DFT results

- InSe (space group C2/m): G0W0 with spin-orbit coupling calculated band gap 2.30 eV; vs lab value: InSe (R3m): band gap = 1.35 eV (at an unstated temperature, from exciton peaks in transmission)